Simulation summary

formula	space group	case	theory	remark	result	experimental value
SiGe	R3m	(0001) in-plane biaxial strain of +2.4%	PET-MAD-S 1.6 (machine-learned potential)	-	volume 22.2 Å³/atom	-
CdZnTe$_{2}$	Cm	(001) in-plane biaxial strain of +3%	DFT (r2SCAN)	-	mean electron mass 0.10 m_e	-
LiHF$_{2}$	R$\bar{3}$m	-	DFT (PBE)	-	volume 8.9 Å³/atom	-
GeSi$_{3}$O$_{8}$	C2	under uniaxial strain of -0.5% in the [010] direction	DFT (PBEsol)	-	energy relative to the unstrained cell 0.141 meV/atom; uniaxial stress, positive in tension -0.226 GPa	-
BiSBr	Pmmn	-	vdW-DF	-	volume 34.3 Å³/atom	BiSBr (Pnma): volume 26.00 Å³/atom (diffraction)
NbMoRh$_{6}$	P$\bar{6}$m2	-	SevenNet-0 (machine-learned potential)	-	elastic constant C44 49.91 GPa; Poisson's ratio (Hill average) 0.393; longitudinal speed of sound in a polycrystal 5.300 km/s; transverse speed of sound in a polycrystal 2.225 km/s; elastic Debye temperature 305.6 K	-
Ba2CaB2O6	C2/m	-3% biaxial strain in the (001) plane	DFT (PBEsol)	-	longest distance from O to its first shell of neighbours 1.386 Å; strain normal to the (001) plane 3.763 %	-
In4P3As	I-42m	-	GFN1-xTB (tight binding)	-	volume 26.9 Å³/atom	-
RuWO$_{5}$	Amm2	(100) in-plane biaxial strain of -0.75%	DFT (PBEsol)	-	longest distance from O to its first shell of neighbours 2.090 Å; strain normal to the (100) plane 0.086 %	-
Pb$_{2}$TiNbO$_{6}$	P4/mmm	-	DFT (PBEsol)	-	density of states within about 0.2 eV of the Fermi level 0.242 states/eV per atom; spin polarisation near the Fermi level 1.62 %; shear modulus (Hill average) 78.53 GPa; Young's modulus (Hill average) 207.1 GPa; largest spin moment on one atom 0.070 μB; Poisson's ratio (Hill average) 0.319	-
szomolnokite (H$_{2}$FeSO$_{5}$)	C2/c	-	DFT (r2SCAN)	not the ground state	lattice constant a 6.954 Å; lattice constant b 7.626 Å; lattice constant c 7.588 Å; density 3.125 g/cm³; mean distance to the nearest neighbour 1.375 Å; β of the conventional cell 116.2 °	a = 7.04, b = 7.576, c = 7.745 Å (single crystal, 113 K, single-crystal XRD, on the paper's own axes), density 3 g/cm³ (monoclinic, 298 K)
In$_{4}$Se$_{3}$S	P3m1	-	PBE+D3	without LO-TO splitting	top optical phonon 261 cm-1	-